Computed values

Cd2Sn2STe3 in Pmmm, no. 47 (in the Ge2Sn2STe3 lattice) was studied in DFT-PBEsol, where its N(E) within ~0.2 eV of EF equals 0.223 states/eV per atom.

Within MACE-MPA-0 (machine-learned potential), Y2Al3BN6 in P3m1, no. 156 (remark: without LO-TO splitting) is found to have a top zone-centre optical mode of 1026 cm⁻¹.

Within EAM (force field), L10 AuCu is found to have a bulk modulus B of 123 GPa. Experiment gives AuCu (alloy, Fm-3m) a bulk modulus of 163 GPa ((C11+2C12)/3 from measured elastic constants).

Within rigid-ion Morse (force field), ZnSiO3 in R32, no. 155 (uniaxial ε_[0001] = +3.6%, ε⊥ = 0) is found to have a strain energy Es of 16.42 meV/atom and a uniaxial stress σ (positive in tension) of 15.90 GPa.

Within HSE03, Bi2RuFeO6 in C2/m, no. 12 (pressure: 1.5 GPa) is found to have a calculated VBM–CBM gap of 0.00 eV.

Within DFT-PBE, B2NP in P3m1, no. 156 is found to have a formation energy per atom of -0.23 eV per atom.

Within r2SCAN+D3(BJ), LiBGeO4 in I-4, no. 82 (-2.4% (001) biaxial strain) (remark: doubtful) is found to have an orientationally averaged effective hole mass (harmonic average) of 3.523 mₑ.

Within SevenNet-l3i5 (machine-learned potential), PbGe in P6_3mc, no. 186 (in the SnGe lattice) is found to have an elastic tensor component C44 of 5.77 GPa, a Voigt-Reuss-Hill Poisson ratio ν_VRH of 0.474, a longitudinal sound speed in the polycrystalline material of 3.635 km/s, an aggregate shear-wave velocity VS of 0.808 km/s and a Debye temperature (elastic) of 89.30 K.

Within DFT-PBE, MnNi2Si in Fm-3m is found to have a magnetic moment of 0.94 μB per atom.

Within DFT-PBE, ScInO3 in R32 is found to have a Hill shear modulus of 66.71 GPa, a polycrystalline Young's modulus (Hill) of 176.0 GPa, an elastic tensor component C11 of 274.2 GPa, an elastic tensor component C12 of 139.2 GPa and an elastic tensor component C13 of 106.9 GPa.

Within CHGNet 0.3.0 (machine-learned potential), MnSn2 in I4/mcm, no. 140 is found to have a lowest zone-centre optic mode frequency (negative when imaginary) of 54.50 cm⁻¹.

Nb5Se4 in I4/m, no. 87 was studied in DFT-PBEsol, where its formation energy per atom equals -0.77 eV per atom.

Within rev-vdW-DF2, Zr2SeTe3 in P3m1, no. 156 (+0.5% (0001) biaxial strain) is found to have a strain perpendicular to the (0001) plane of -0.289 %.

zinc-blende CdS was studied in DFT-PBE (remark: doubtful), where its mean electronic dielectric constant ε∞ equals 6.254 and its n_avg (long-wavelength limit, mean over directions) equals 2.501. As measured, it has an electronic permittivity of 5.27 (zincblende) and a refractive index of 2.5 (hawleyite, at 589 nm).

SnZnO2 in P4mm, no. 99 (pressure: 0.5 GPa) was studied in SevenNet-l3i5+D3(BJ) (machine-learned potential), where its atomic volume equals 16.0 Å^3/atom.

Zr2TiN3 in P21/m (-2% biaxial strain in the (010) plane) was studied in DFT-PBEsol, where its maximum first-shell Ti–neighbour separation r_max equals 2.179 Å and its strain perpendicular to the (010) plane equals 1.410 %.

CrFePtNi in Pmm2, no. 25 (-0.75% (100) biaxial strain) was studied in DFT (r2SCAN), where its magnetic moment equals 0.00 μB per atom.

An ultrathin sheet of ZnIn2O4 was studied in DFT-PBEsol, where its mean nearest-neighbor separation equals 2.040 Å, its thickness d from the bottommost to the topmost atom equals 7.194 Å, its unit-cell edge length a equals 3.353 Å and its average first-shell bond length around the O site equals 2.053 Å.

Within CHGNet 0.3.0 (machine-learned potential), Ba3Ti2PbO9 in Amm2, no. 38 (pressure: 8 GPa) is found to have an atomic volume of 13.5 Å^3/atom.

LiCrO2 in C2/m, no. 12 was studied in AM05+U, where its magnetic moment equals 0.00 μB per atom.

As2SeTe2 in R-3m, no. 166 was studied in PBE+D4 (remark: doubtful: the gap is so narrow that the bands may be inverted), where its electron effective mass m* equals 0.07 mₑ.

Li3RuC4 in Immm, no. 71 was studied in DFT-PBEsol, where its atomic volume equals 10.2 Å^3/atom.

Mo4S5Se3 in Pm, no. 6 (+1.6% (001) biaxial strain) was studied in GFN1-xTB (tight binding), where its orientationally averaged effective hole mass (harmonic average) equals 1.524 mₑ.

Ga2NP in P3m1 was studied in RPBE, where its N(E) within ~0.2 eV of EF equals 0.082 states/eV per atom.